crystal & symmetry & system & method & result & observed \\
\hline
SnCdSe$_{2}$ & R$\bar{3}$m & - & GGA-PBEsol & elastic stiffness coefficient c$_{44}$ 29.05 GPa; Poisson's ratio (Voigt–Reuss–Hill average) 0.329; longitudinal acoustic velocity (polycrystalline average) 3.793 km/s; polycrystalline shear wave velocity 1.915 km/s; Debye temperature from elastic constants 220.4 K & - \\
burnt lime & - & under 12 GPa & GGA-PBEsol & elastic stiffness coefficient c$_{44}$ 77.24 GPa; Poisson's ratio (Voigt–Reuss–Hill average) 0.258; longitudinal acoustic velocity (polycrystalline average) 8.871 km/s; polycrystalline shear wave velocity 5.069 km/s; Debye temperature from elastic constants 723.8 K & CaO (Fm-3m) at ambient pressure: C44 80.6 GPa (298 K, quoted from Dragoo and Spain), longitudinal speed of sound 8.12 km/s (298 K); CaO (lime, Fm-3m) at ambient pressure: transverse speed of sound 4.812 km/s (polycrystal, 298 K, 98% dense, ultrasonic interferometry); CaO (rock salt, Fm-3m) at ambient pressure: Poisson's ratio 0.212 (298 K, Hill average of single-crystal constants, ultrasonic pulse), Debye temperature 673 K (298 K, from elastic constants, Hill average, pulse ultrasonics) \\
gallium monoarsenide & - & - & GGA-PBEsol & elastic stiffness coefficient c$_{44}$ 55.20 GPa; Poisson's ratio (Voigt–Reuss–Hill average) 0.243; H$_{V}$ (empirical estimate) 6.533 GPa; longitudinal acoustic velocity (polycrystalline average) 4.904 km/s; polycrystalline shear wave velocity 2.858 km/s; Debye temperature from elastic constants 333.5 K & C44 59.4 GPa (zinc blende), Poisson's ratio 0.29 (sphalerite), microindentation hardness 7.5 GPa, longitudinal speed of sound 5.24 km/s, transverse speed of sound 3.35 km/s (single crystal, 300 K, piezoelectrically active shear mode), Debye temperature 345 K (zincblende, 0 K, from elastic constants) \\
WSi & Pm-3m & - & GGA-PBEsol & elastic stiffness coefficient c$_{44}$ 98.68 GPa; Poisson's ratio (Voigt–Reuss–Hill average) 0.380; longitudinal acoustic velocity (polycrystalline average) 5.149 km/s; polycrystalline shear wave velocity 2.266 km/s; Debye temperature from elastic constants 316.4 K & - \\
RbLuS$_{2}$ & R$\bar{3}$m & - & PET-OMAD-S (machine-learned potential) & elastic stiffness coefficient c$_{44}$ 27.48 GPa; Poisson's ratio (Voigt–Reuss–Hill average) 0.270; longitudinal acoustic velocity (polycrystalline average) 3.697 km/s; polycrystalline shear wave velocity 2.075 km/s; Debye temperature from elastic constants 233.8 K & - \\
CsCl-type rhodium aluminide & - & under 1.5 GPa & GGA-PBEsol & elastic stiffness coefficient c$_{44}$ 123.4 GPa; Poisson's ratio (Voigt–Reuss–Hill average) 0.298; longitudinal acoustic velocity (polycrystalline average) 6.574 km/s; polycrystalline shear wave velocity 3.529 km/s; Debye temperature from elastic constants 498.5 K & - \\
Ti$_{2}$CuAl & P4/mmm & - & MACE-MPA-0 (machine-learned potential) & elastic stiffness coefficient c$_{44}$ 89.43 GPa; Poisson's ratio (Voigt–Reuss–Hill average) 0.314; longitudinal acoustic velocity (polycrystalline average) 6.198 km/s; polycrystalline shear wave velocity 3.227 km/s; Debye temperature from elastic constants 432.9 K & - \\
AgAl$_{3}$ & P$\bar{6}$m2 & - & PET-OMAD-S (machine-learned potential) & elastic stiffness coefficient c$_{44}$ 20.95 GPa; Poisson's ratio (Voigt–Reuss–Hill average) 0.377; longitudinal acoustic velocity (polycrystalline average) 5.099 km/s; polycrystalline shear wave velocity 2.269 km/s; Debye temperature from elastic constants 301.0 K & - \\
InAlN2 & R-3m & on the lattice of ScAlN2 & PET-OMAD-S (machine-learned potential) & elastic stiffness coefficient c$_{44}$ 150.9 GPa; Poisson's ratio (Voigt–Reuss–Hill average) 0.273; longitudinal acoustic velocity (polycrystalline average) 8.457 km/s; polycrystalline shear wave velocity 4.727 km/s; Debye temperature from elastic constants 733.8 K & - \\
WSiC2 & P-4m2 & - & SevenNet-0 (machine-learned potential) & elastic stiffness coefficient c$_{44}$ 36.32 GPa; Poisson's ratio (Voigt–Reuss–Hill average) 0.410; longitudinal acoustic velocity (polycrystalline average) 5.920 km/s; polycrystalline shear wave velocity 2.309 km/s; Debye temperature from elastic constants 345.1 K & - \\
ZrVC$_{2}$ & P4/mmm & - & PET-OMat-S (machine-learned potential) & elastic stiffness coefficient c$_{44}$ 152.0 GPa; Poisson's ratio (Voigt–Reuss–Hill average) 0.219; longitudinal acoustic velocity (polycrystalline average) 8.569 km/s; polycrystalline shear wave velocity 5.138 km/s; Debye temperature from elastic constants 758.3 K & - \\
ordered InP$_{0.5}$As$_{0.5}$ & I$\bar{4}$2d & - & GGA-PBEsol & elastic stiffness coefficient c$_{44}$ 39.01 GPa; Poisson's ratio (Voigt–Reuss–Hill average) 0.293; H$_{V}$ (empirical estimate) 4.403 GPa; longitudinal acoustic velocity (polycrystalline average) 4.374 km/s; polycrystalline shear wave velocity 2.367 km/s; Debye temperature from elastic constants 262.9 K & - \\
ordered Hf$_{0.25}$Zr$_{0.75}$N & I4/mmm & - & MACE-MPA-0 (machine-learned potential) & elastic stiffness coefficient c$_{44}$ 100.4 GPa; Poisson's ratio (Voigt–Reuss–Hill average) 0.289; longitudinal acoustic velocity (polycrystalline average) 6.992 km/s; polycrystalline shear wave velocity 3.807 km/s; Debye temperature from elastic constants 550.8 K & - \\
KNbS$_{2}$ & P6$_{3}$/mmc & - & PET-OMAD-S (machine-learned potential) & elastic stiffness coefficient c$_{44}$ 43.95 GPa; Poisson's ratio (Voigt–Reuss–Hill average) 0.272; longitudinal acoustic velocity (polycrystalline average) 5.550 km/s; polycrystalline shear wave velocity 3.108 km/s; Debye temperature from elastic constants 382.5 K & - \\
ordered Sn$_{0.25}$Si$_{0.75}$ & P3m1 & - & GGA-PBEsol & elastic stiffness coefficient c$_{44}$ 35.54 GPa; Poisson's ratio (Voigt–Reuss–Hill average) 0.264; H$_{V}$ (empirical estimate) 6.214 GPa; longitudinal acoustic velocity (polycrystalline average) 5.952 km/s; polycrystalline shear wave velocity 3.369 km/s; Debye temperature from elastic constants 390.9 K & - \\
SiTiN$_{2}$ & R$\bar{3}$m & - & PET-MAD-S 1.6 (machine-learned potential) & elastic stiffness coefficient c$_{44}$ 214.4 GPa; Poisson's ratio (Voigt–Reuss–Hill average) 0.175; longitudinal acoustic velocity (polycrystalline average) 10.38 km/s; polycrystalline shear wave velocity 6.517 km/s; Debye temperature from elastic constants 1044 K & - \\
delafossite copper aluminum dioxide & R$\bar{3}$m & - & GGA-PBEsol & elastic stiffness coefficient c$_{44}$ 38.43 GPa; Poisson's ratio (Voigt–Reuss–Hill average) 0.303; longitudinal acoustic velocity (polycrystalline average) 7.555 km/s; polycrystalline shear wave velocity 4.014 km/s; Debye temperature from elastic constants 621.4 K & - \\
LaAgSb$_{2}$ & P4/nmm & under 4 GPa & PET-OMAD-S (machine-learned potential) & elastic stiffness coefficient c$_{44}$ 37.39 GPa; Poisson's ratio (Voigt–Reuss–Hill average) 0.304; longitudinal acoustic velocity (polycrystalline average) 3.920 km/s; polycrystalline shear wave velocity 2.082 km/s; Debye temperature from elastic constants 239.8 K & LaAgSb2 (layered tetragonal Sb-square-net structure, P4/nmm) at ambient pressure: Debye temperature 260 K (single crystal, calorimetric, relaxation calorimetry) \\
LaLiGe & P6$_{3}$mc & - & PET-OMAD-S (machine-learned potential) & elastic stiffness coefficient c$_{44}$ 34.49 GPa; Poisson's ratio (Voigt–Reuss–Hill average) 0.250; longitudinal acoustic velocity (polycrystalline average) 4.100 km/s; polycrystalline shear wave velocity 2.366 km/s; Debye temperature from elastic constants 277.4 K & - \\
wurtzite mercury(II) selenide & - & - & GGA-PBE & elastic stiffness coefficient c$_{44}$ 11.21 GPa; Poisson's ratio (Voigt–Reuss–Hill average) 0.358; longitudinal acoustic velocity (polycrystalline average) 2.824 km/s; polycrystalline shear wave velocity 1.329 km/s; Debye temperature from elastic constants 142.1 K & HgSe (F-43m): Poisson's ratio 0.361 (isotropic average of measured elastic constants), Debye temperature 151 K \\
ZrHfCN & P4/mmm & - & PET-OMat-S (machine-learned potential) & elastic stiffness coefficient c$_{44}$ 148.5 GPa; Poisson's ratio (Voigt–Reuss–Hill average) 0.216; longitudinal acoustic velocity (polycrystalline average) 6.795 km/s; polycrystalline shear wave velocity 4.088 km/s; Debye temperature from elastic constants 582.4 K & - \\
Heusler TiNi$_{2}$Ga & Fm$\bar{3}$m & - & DFT-LDA & elastic stiffness coefficient c$_{44}$ 106.0 GPa; Poisson's ratio (Voigt–Reuss–Hill average) 0.367; longitudinal acoustic velocity (polycrystalline average) 5.900 km/s; polycrystalline shear wave velocity 2.704 km/s; Debye temperature from elastic constants 397.2 K & - \\
HfTaC$_{2}$ & P4/mmm & - & PET-OMat-S (machine-learned potential) & elastic stiffness coefficient c$_{44}$ 168.6 GPa; Poisson's ratio (Voigt–Reuss–Hill average) 0.212; longitudinal acoustic velocity (polycrystalline average) 6.260 km/s; polycrystalline shear wave velocity 3.783 km/s; Debye temperature from elastic constants 546.9 K & - \\
AuAg2Sn & P-6m2 & - & GGA-PBEsol & elastic stiffness coefficient c$_{44}$ 10.35 GPa; directionally averaged bare plasma frequency 8.256 eV; in-plane Drude plasma frequency 8.679 eV; Drude plasma energy ħω_p along the c axis 7.337 eV; product of resistivity and electron mean free path, averaged over directions 9.222 10⁻¹⁶ Ω m²; ρ$_{0λ}$ within the basal plane 8.214 10⁻¹⁶ Ω m² & - \\
B2 AuZn & Pm$\bar{3}$m & - & GGA-PBEsol & elastic stiffness coefficient c$_{44}$ 57.35 GPa; directionally averaged bare plasma frequency 9.480 eV; product of resistivity and electron mean free path, averaged over directions 8.157 10⁻¹⁶ Ω m²; Poisson's ratio (Voigt–Reuss–Hill average) 0.419 & C44 54.52 GPa (single crystal, ultrasonic pulse echo) \\
alpha-LiFeO2-type lithium indate & - & - & PET-OMAD-S (machine-learned potential) & elastic stiffness coefficient c$_{44}$ 74.20 GPa; Poisson's ratio (Voigt–Reuss–Hill average) 0.260; longitudinal acoustic velocity (polycrystalline average) 5.873 km/s; polycrystalline shear wave velocity 3.343 km/s; Debye temperature from elastic constants 498.3 K & - \\
LiRhGa$_{2}$ & Fm$\bar{3}$m & - & GGA-PBEsol & elastic stiffness coefficient c$_{44}$ 86.37 GPa; Poisson's ratio (Voigt–Reuss–Hill average) 0.346 & - \\
barium fluorotitanate & R$\bar{3}$m & - & PET-OMAD-S (machine-learned potential) & elastic stiffness coefficient c$_{44}$ 16.78 GPa; Poisson's ratio (Voigt–Reuss–Hill average) 0.305; longitudinal acoustic velocity (polycrystalline average) 4.420 km/s; polycrystalline shear wave velocity 2.339 km/s; Debye temperature from elastic constants 321.6 K & - \\
hexagonal lanthanum oxysulphide & P$\bar{3}$m1 & - & PET-OMAD-S (machine-learned potential) & elastic stiffness coefficient c$_{44}$ 35.14 GPa; Poisson's ratio (Voigt–Reuss–Hill average) 0.307; longitudinal acoustic velocity (polycrystalline average) 5.080 km/s; polycrystalline shear wave velocity 2.683 km/s; Debye temperature from elastic constants 331.2 K & - \\
CsCl-type TaMo & - & - & DFT-LDA & elastic stiffness coefficient c$_{44}$ 75.40 GPa; Poisson's ratio (Voigt–Reuss–Hill average) 0.338; longitudinal acoustic velocity (polycrystalline average) 5.148 km/s; polycrystalline shear wave velocity 2.550 km/s; Debye temperature from elastic constants 338.6 K & - \\
LiYTe$_{2}$ & R$\bar{3}$m & - & PET-OMAD-S (machine-learned potential) & elastic stiffness coefficient c$_{44}$ 19.06 GPa; Poisson's ratio (Voigt–Reuss–Hill average) 0.202; longitudinal acoustic velocity (polycrystalline average) 3.346 km/s; polycrystalline shear wave velocity 2.045 km/s; Debye temperature from elastic constants 222.7 K & - \\
ZnCu & P63/mmc & - & PET-MAD-S 1.6 (machine-learned potential) & elastic stiffness coefficient c$_{44}$ 57.89 GPa; Poisson's ratio (Voigt–Reuss–Hill average) 0.306; longitudinal acoustic velocity (polycrystalline average) 4.626 km/s; polycrystalline shear wave velocity 2.446 km/s; Debye temperature from elastic constants 350.7 K & ZnCu (Pm-3m): Poisson's ratio 0.356 (298 K, adiabatic, Hill average of single-crystal elastic constants, ultrasonic); ZnCu (Pm-3m): Debye temperature 299 K \\